Calculated properties

At the BLYP level, V2CAs MAX phase shows a V/N of 12.5 Å^3/atom. Experimentally, RbF (Fm-3m) has a band gap of 10.0 eV (cubic NaCl). According to HSEsol, rocksalt rubidium fluoride has a calculated bandgap energy of 7.62 eV. At the r2SCAN level, double perovskite barium yttrium tantalate (Fm-3m, cubic) (structure relaxed with r2SCAN+rVV10) shows a high-frequency dielectric constant ε∞ of 4.26. As measured, TiO2 (I41/amd) has a highest zone-centre phonon of 639 cm⁻¹ (anatase, powder, Raman). At the AM05 level, anatase titania (I4_1/amd, tetragonal) (remark: without LO-TO splitting) shows a highest-frequency Γ mode without LO–TO splitting of 610 1/cm. Experiment gives CoSb3 (Im-3) a = 9.039 Å. According to vdW-DF2, CoSb3 (cobalt triantimonide) (Im-3, cubic) has an a-axis length of 9.467 Å. At the HSE06+D3, Reuss's bound, as under hydrostatic pressure level, CuSe3Br (Pmna, orthorhombic) shows a K0 of 23 GPa. In the lab, HgIn2Te4 (I-42m) shows a C11 of 43.1 GPa (defect stannite, single crystal, 77 K, ultrasonic), a C12 of 25.4 GPa (defect stannite, single crystal, 77 K or room temperature, ultrasonic pulse superposition) and a C13 of 21.8 GPa (defect stannite, single crystal, 77 K or room temperature, ultrasonic pulse superposition). At the r2SCAN+D3 level, HgIn2Te4 (I-42m) shows a shear modulus (isotropic average) of 15.0 GPa, a Young's modulus (isotropic average) of 38.4 GPa, a Poisson's ratio of a randomly oriented polycrystal of 0.282, an elastic stiffness coefficient c11 of 42.6 GPa, an elastic stiffness coefficient c12 of 27.8 GPa and an elastic stiffness coefficient c13 of 21.3 GPa. In experiments on As (R-3m), the C11 is 130 GPa (trigonal, single crystal, 298 K), the C12 is 30.3 GPa (trigonal, single crystal, 298 K), the C13 is 62.3 GPa (α-As), the C33 is 59.1 GPa (α-As), the C44 is 22.6 GPa (α-As) and the C66 is 50 GPa (single crystal, ultrasonic pulse echo). At the B3LYP level, gray arsenic (remark: it relaxed far from the starting structure; from a calculation that gave no moduli) shows an elastic stiffness coefficient c11 of 64.7 GPa, an elastic stiffness coefficient c12 of 11.2 GPa, an elastic stiffness coefficient c13 of 0.2 GPa, an elastic stiffness coefficient c33 of 0.2 GPa, an elastic stiffness coefficient c44 of 0.0 GPa and an elastic stiffness coefficient c66 of 26.8 GPa. When In(OH)3 (cubic, Im-3) is measured, the band gap is 4.99 eV (powder, UV-vis diffuse reflectance). According to r2SCAN, In(OH)3 (indium(III) hydroxide) (R-3, rhombohedral) has a calculated bandgap energy of 3.57 eV. According to HSE06, corrected for spin-orbit coupling, AgVO8I2 (Pccn, orthorhombic) has a calculated bandgap energy of 2.98 eV. As measured, ZnCs2Ge3Te8 (P212121) has a volume of 35.86 Å³/atom (293 K, diffraction). According to r2SCAN+D4, ZnCs2Ge3Te8 (P2_12_12_1, orthorhombic) has a V/N of 37.5 Å^3/atom. In the lab, Ru2Si3 (Pbcn) shows a volume of 13.45 Å³/atom (diffraction). According to HSE06, Ru2Si3 (Pbcn) has a V/N of 13.5 Å^3/atom. In experiments on Ni31Si12 (P321), the Young's modulus is 177 GPa (average in polycrystalline thin film). According to PBE+D3, gamma-Ni31Si12 has a shear modulus (isotropic average) of 76.4 GPa, a Young's modulus (isotropic average) of 205 GPa, a Poisson's ratio of a randomly oriented polycrystal of 0.344, an elastic stiffness coefficient c11 of 335 GPa, an elastic stiffness coefficient c12 of 177 GPa and an elastic stiffness coefficient c13 of 154 GPa. At the revPBE level, Ga2BaSi2O8 (C2/c, monoclinic) shows a ΔHf of -2.41 eV/atom. As measured, AlNb4C3 (P63/mmc) has a shear modulus of 127 GPa (413 MAX phase), a Young's modulus of 306 GPa (413 MAX phase) and a Poisson's ratio of 0.2 (413 MAX phase). According to PBE0, AlNb4C3 (P6_3/mmc, hexagonal) has a shear modulus (isotropic average) of 165 GPa, a Young's modulus (isotropic average) of 403 GPa, a Poisson's ratio of a randomly oriented polycrystal of 0.218, an elastic stiffness coefficient c11 of 474 GPa, an elastic stiffness coefficient c12 of 127 GPa and an elastic stiffness coefficient c13 of 147 GPa. In experiments on RbSb (P212121), the formation enthalpy is -100 kJ/mol (298.15 K, National Bureau of Standards selected value). According to LAK, RbSb (P2_12_12_1, orthorhombic) has a ΔHf of -0.55 eV/atom. Measurements on FeCaSi2O6 (C2/c) find a = 9.845, b = 9.029, c = 5.245 Å (single crystal, 298 K, single-crystal X-ray diffraction, on the paper's own axes). At the r2SCAN level, FeCaSi2O6 (C2/c, monoclinic) shows an a-axis length of 9.850 Å, a cell parameter along the b axis of 8.991 Å, a lattice constant c of 5.237 Å and a β of 104.45 degrees. According to LAK, cubic perovskite potassium nickel trifluoride (remark: in its own antiferromagnetic order) has a total magnetic moment per atom of 0.00 μB/atom. In experiments on AlO(OH) (Pmn21), the volume is 7.05 Å³/atom (diffraction). At the revPBE+D3 level, AlO(OH) (Pmn21) shows a V/N of 7.1 Å^3/atom. As measured, AlTi2C (P63/mmc) has a shear modulus of 119 GPa (polycrystal, 298 K, resonant ultrasound spectroscopy), a Young's modulus of 270 GPa (ceramic) and a Poisson's ratio of 0.19. At the PBE level, AlTi2C MAX phase shows a shear modulus (isotropic average) of 114 GPa, a Young's modulus (isotropic average) of 267 GPa, a Poisson's ratio of a randomly oriented polycrystal of 0.176, an elastic stiffness coefficient c11 of 303 GPa, an elastic stiffness coefficient c12 of 62.2 GPa and an elastic stiffness coefficient c13 of 59.6 GPa. Measurements on MnSiO3 (P21/c) find a bulk modulus of 102 GPa (clinopyroxene P21/c). At the r2SCANh, Reuss's bound, as under hydrostatic pressure level, MnSiO3 (P21/c) shows a K0 of 67 GPa. In the lab, InAs (F-43m) shows a formation enthalpy of -58.6 kJ/mol, or -0.304 eV/atom (298 K). According to HSE06, ZB indium(III) arsenide has a ΔHf of -0.36 eV/atom. As measured, PrAs (Fm-3m) has a formation enthalpy of -73.4 kcal/mol (NaCl structure). At the revTPSS level, PrAs (praseodymium arsenide) (Fm-3m, cubic) shows a ΔHf of -1.58 eV/atom. When Tl6SeI4 (P4/mnc) is measured, the band gap is 1.86 eV. At the HSE06+D3 level, Tl6SeI4 (P4/mnc) shows a calculated smallest valence-to-conduction band separation at the same k-point of 1.78 eV. In the lab, Pr2O3 (P321) shows a volume of 15.40 Å³/atom (diffraction). At the AM05 level, A-type praseodymium sesquioxide (P-3m1, trigonal) shows a V/N of 15.6 Å^3/atom. According to r2SCAN, CdNa2Ge2S6 (Cc, monoclinic) has an a-axis length of 7.348 Å, a cell parameter along the b axis of 12.710 Å, a lattice constant c of 11.671 Å and a β of 98.78 degrees. According to r2SCAN+U+rVV10 with independent particles and G0W0's gap, where absorption reaches 1 per μm, CuSr2O2Br2 (I4/mmm, tetragonal) (at the r2SCAN+U+rVV10 geometry) (remark: by direct transitions alone, 0.57 eV above the indirect gap) has a calculated Eg (optical) of 2.64 eV. As measured, Ir (Fm-3m) has a = 3.84 Å (fcc, 298 K). At the r2SCAN level, fcc iridium (Fm-3m, cubic) shows an a-axis length of 3.843 Å. Experiment gives Mo (Im-3m) a shear modulus of 125.6 GPa, a Young's modulus of 329 GPa (bcc), a Poisson's ratio of 0.32, a C11 of 460 GPa (bcc) and a C12 of 176 GPa (bcc). At the r2SCAN+rVV10 level, bcc molybdenum shows a shear modulus (isotropic average) of 130 GPa, a Young's modulus (isotropic average) of 338 GPa, a Poisson's ratio of a randomly oriented polycrystal of 0.298, an elastic stiffness coefficient c11 of 505 GPa, an elastic stiffness coefficient c12 of 167 GPa and an elastic stiffness coefficient c13 of 167 GPa. When ZnErCsSe3 (Cmcm) is measured, a = 4.117, b = 15.816, c = 10.857 Å (153 K, diffraction, on the paper's own axes). At the revTPSS level, ZnErCsSe3 (Cmcm, orthorhombic) shows an a-axis length of 4.108 Å, a cell parameter along the b axis of 16.129 Å and a lattice constant c of 10.806 Å. When CdF2 (Fm-3m) is measured, the volume is 13.03 Å³/atom (diffraction). At the AM05 level, fluorite cadmium(II) fluoride shows a V/N of 13.2 Å^3/atom. According to vdW-DF-cx, Tl2TeI6 (P2_1/c, monoclinic) has a ΔHf of -0.36 eV/atom.